| Compound | Symmetry | System | Method | Volume [Å³/atom] | observed |
|---|---|---|---|---|---|
| ordered GaAs₀.₅P₀.₅ | No. 115 | SL with (m, n) = (2, 2) | GGA-PBE | 22.2 | - |
| hexagonal close-packed iridium | - | - | CHGNet 0.3.0 (machine-learned potential) | 14.6 | Ir (Fm-3m): volume = 14.15 Å³/atom (diffraction) |
| PdNiGe₂ | No. 31 | - | DFT-LDA | 14.3 | - |
| CsKNa₂Au₄ | No. 47 | SL with (m, n) = (2, 2) | GGA-PBEsol | 25.8 | - |
| Co4NiPtCu2 | P2/m | 2 + 2 superlattice | SevenNet-l3i5 (machine-learned potential) | 11.9 | - |
| tantalum monocarbide | No. 186 | - | GGA-PBEsol | 13.7 | TaC (Fm-3m): volume = 11.04 Å³/atom (diffraction) |
| WMoSe2S2 | P-6m2 | 2 + 2 superlattice | PBE+D3(BJ) | 18.5 | - |
| α-chromium metal | - | - | DFT-LDA | 10.8 | volume = 11.99 Å³/atom (diffraction) |